formula & space group & method & volume per atom [Å3/atom] & lab value \\
\hline
Li2Pt & P6/mmm & GGA-PBEsol & 13 & volume 13.52 Å³/atom (diffraction) \\